orthorhombic NiCo2Fe3 [Cmmm] by WC => net moment 2.1 μB/atom
orthorhombic CrSBr [Pmmn], spins alternating (110) planes by LDA+U => net moment 0.0 μB/atom; vs experiment: CrSBr (orthorhombic layered van der Waals, Pmmn): saturation moment per atom 0.9167 μB (single crystal, in a saturating field, magnetization)
NaV5Nb4O18 [Cm] by PBE+U => net moment 0.1 μB/atom
monoclinic NiFeCl4 [C2/m] by rev-vdW-DF2 => net moment 1.0 μB/atom
orthorhombic MnCrTe2 [Pmma], started as Pmc21 by DFT-PBE => net moment 1.9 μB/atom
cubic AlMn [Pm-3m] by DFT (LDA) => net moment 0.9 μB/atom
orthorhombic CoCdF4 [Cmmm] by mBJ => net moment 0.5 μB/atom
hexagonal VWS4 [P-6m2] by DFT (LDA) => net moment 0.0 μB/atom
triclinic Fe2HgAs4O14 [P-1] by PBE+U => net moment 0.0 μB/atom
cubic Mn3O4 [Fd-3m], at 8 GPa by WC => net moment 0.1 μB/atom; vs experiment: Mn3O4 (spinel) at ambient pressure: saturation moment per atom 0.264 μB
hexagonal Co3Hf3GeSi2 [P-6] by DFT-PBEsol => net moment 0.0 μB/atom
hexagonal Al3Mn6ZrAs3 [P-6m2], +4.5% biaxial strain in the (0001) plane, other dimensions held by SCAN => net moment 1.1 μB/atom
hexagonal VBiSe4 [P-6m2], +3% shear strain between [11-20] and [0001] by PBE+D3(BJ) => net moment 0.2 μB/atom
tetragonal MnSr2Si2O7 [P-42_1m] by DFT (r2SCAN) => net moment 0.0 μB/atom
cubic CoNb [Pm-3m] by DFT (LDA) => net moment 0.0 μB/atom
monoclinic Co3Fe [C2/m] by DFT-PBE => net moment 1.9 μB/atom
Ba2RuNbO6 [P4/mmm], +3% uniaxial strain along [110] by LAK => net moment 0.1 μB/atom
La2Mn2O7 [Cmc21] by DFT (r2SCAN) => net moment 0.5 μB/atom
tetragonal Cu2Nd2Mg [P4/mbm], -1.6% biaxial strain in the (001) plane by DFT-PBEsol => net moment 1.5 μB/atom
antiperovskite RhFe3N, +1% biaxial strain in the (001) plane, other dimensions held by LDA (VWN) => net moment 1.7 μB/atom; vs experiment: unstrained RhFe3N (Pm-3m): net moment 1.66 μB/atom (from the saturation magnetisation)
hexagonal VBaSe3 [P6_3/mmc], -1.5% biaxial strain in the (0001) plane by DFT-PBE => net moment 0.2 μB/atom
orthorhombic MnGe3Te4 [Cmmm] by DFT-PBE => net moment 0.6 μB/atom
rhombohedral Al2Cr2Ti3C3 [R-3m] by DFT-PBE => net moment 0.0 μB/atom
orthorhombic Co4Cr3B7 [Cmcm] by DFT-PBE => net moment 0.2 μB/atom